First-principles data

CrNbVO6 (space group Pc) / HSE / calculated least direct gap 2.72 eV / density 5.15 g/cm³
KLi$_{6}$O$_{6}$Sb (space group #166) / GGA-PBE / calculated least direct gap 3.09 eV
BiCaF$_{7}$ (space group #74) / HSE / calculated least direct gap 4.22 eV / density 3.09 g/cm³ / energy above competing phases 19 meV/atom
Ag$_{2}$MnSe$_{4}$Sn (space group #31) / r2SCAN+rVV10 / calculated least direct gap 0.39 eV
LiMnP (space group #129) / HSE / calculated least direct gap 2.01 eV
BLiO$_{2}$ (space group #5) / r2SCANh / calculated least direct gap 7.08 eV / density 2.24 g/cm³ / energy above competing phases 65 meV/atom; vs experimental value: BLiO2 (P21/c): optical gap = 7.56 eV (vacuum-UV transmission cutoff); BLiO2 (phase not stated): density = 2.18 g/cm³ (298 K, monoclinic)
BiCaRb (space group #62) / HSE / calculated least direct gap 1.40 eV
Sr$_{2}$CmTaO$_{6}$ (space group #1) / HSE / calculated least direct gap 4.74 eV
Al$_{2}$BrCuSe$_{3}$ (space group #8) / HSE / calculated least direct gap 2.50 eV
C2H5O3Br (space group P1), no spin / r2SCAN+D4 / calculated least direct gap 3.89 eV
MoNaS2 (space group P-1) / HSEsol / calculated least direct gap 1.48 eV / density 4.53 g/cm³ / energy above competing phases 9 meV/atom
Al$_{2}$BeC$_{2}$ (space group #62) / r²SCAN / calculated least direct gap 0.80 eV
AlSbO4 (space group I41md) / r²SCAN / calculated least direct gap 2.35 eV
Na$_{4}$S$_{4}$Ti (space group #121) / r2SCANh / calculated least direct gap 3.55 eV / density 1.81 g/cm³ / energy above competing phases 61 meV/atom
BiAu2InO4 (space group C2/c) / HSE / calculated least direct gap 2.40 eV
Ag$_{2}$BeS$_{2}$ (space group #72) / r2SCANh / calculated least direct gap 1.45 eV / density 5.53 g/cm³
F$_{6}$PRb (space group #148) / HSE / calculated least direct gap 10.25 eV
OsInGa2 (space group P-421m) / HSE / calculated least direct gap 1.24 eV
Ag$_{2}$Br$_{4}$Hg (space group #82) / HSE / calculated least direct gap 2.34 eV
K2HfAs2 (space group Ibam) / HSE / calculated least direct gap 1.26 eV
Cl$_{3}$OP (space group #14) / r2SCAN+D4 / calculated least direct gap 5.28 eV
Fe$_{2}$GeSe$_{5}$ (space group #5) / r²SCAN / calculated least direct gap 0.97 eV
tetrarooseveltite (AsBiO$_{4}$) / r²SCAN / calculated least direct gap 3.71 eV
Cd$_{2}$Te$_{3}$Tl$_{2}$ (space group #44) / r2SCAN+rVV10 / calculated least direct gap 1.15 eV
ClI$_{2}$Nb (space group #12) / r2SCAN+rVV10 / calculated least direct gap 0.38 eV
half-Heusler AuScSn (space group #216) / HSE / calculated least direct gap 1.72 eV
Br$_{6}$Cs$_{2}$CuIn (space group #225) / HSE / calculated least direct gap 0.46 eV
F$_{5}$FeIK$_{3}$ (space group #83) / r2SCAN+U / calculated least direct gap 2.94 eV
CoO$_{6}$Pa$_{2}$ (space group #71) / r2SCAN+U / calculated least direct gap 3.07 eV
orthorhombic GeSr$_{2}$ (space group #62) / GGA-PBE / calculated least direct gap 0.38 eV
NiRb$_{2}$Sb$_{2}$ (space group #63) / HSE / calculated least direct gap 1.46 eV
Cl$_{4}$MgNa$_{2}$ (space group #55) / GGA-PBE / calculated least direct gap 4.89 eV